Computed values

Within PBE+rVV10L, L10 PtMn is found to have a net moment of 0.00 μB/atom. Within MACE-MPA-0 (machine-learned potential), W₂ZnMgO₈ [P2, monoclinic] is found to have a volume of 11.6 Å³/atom. HfSi₃O₈ [Immm, orthorhombic] was studied in r2SCAN, where its volume equals 9.0 Å³/atom. Within PBE, a freestanding sheet of TiSSe (using the ZrSSe cell parameters) (remark: doubtful) is found to have an ionization energy of 5.64 eV. Within PBE, ZrGeSiN4 [Pm] is found to have a mean distance from the Zr site to its 4 nearest neighbours of 2.042 Å. In₃La [Pm-3m, cubic] was studied in PBEsol, where its density of states within about 0.2 eV of the Fermi level equals 0.525 states/eV per atom, its Drude plasma energy (mean over directions) equals 5.819 eV and its resistivity times mean free path, ρλ (mean over directions) equals 11.97 10⁻¹⁶ Ω m². NbScBa₂O₆ [P4/mmm, tetragonal] (-1% biaxial strain parallel to (001)) was studied in PET-OMat-S (machine-learned potential), where its energy relative to the unstrained cell equals 2.814 meV/atom and its mean in-plane stress, positive in tension equals -3.165 GPa. Within PBE, Pt₃Ir₃Mn₂B₂ [P4mm, tetragonal] is found to have a volume of 14.3 Å³/atom. Al₂ZnO₄ spinel (-2.4% biaxial strain parallel to (001)) was studied in PBEsol+U, where its mean electron mass equals 0.36 m_e. A freestanding sheet of Pt₂SnS₂Te₃Se (uniaxial strain εxx = +2.4%, x ∥ shortest lattice vector) was studied in r2SCAN, where its transverse strain in the plane equals -0.536 %. Within WC, Ba2LaCu3O7 [Pmmm] is found to have a density of states within about 0.4 eV of the Fermi level of 0.494 states/eV per atom. Within rev-vdW-DF2, BP [P-6m2, hexagonal] (-1% biaxial strain parallel to (0001)) is found to have a volume of 15.6 Å³/atom. Experiment gives unstrained BP (F-43m) a volume of 11.77 Å³/atom (diffraction). Within PBEsol, TaLaBa₂S₆ [Fm-3m, cubic] (under 4 GPa pressure) is found to have a bulk modulus of 85 GPa. Within PW91, PdPtSi [F-43m, cubic] (remark: without LO-TO splitting) is found to have a top optical phonon of 308 cm-1. Within MACE-MPA-0 (machine-learned potential), HgCd₂Te₃ [F222, orthorhombic] is found to have a volume of 36.9 Å³/atom. WZrGe [Ima2, orthorhombic] was studied in PBE, where its density of states within about 0.2 eV of the Fermi level equals 0.536 states/eV per atom.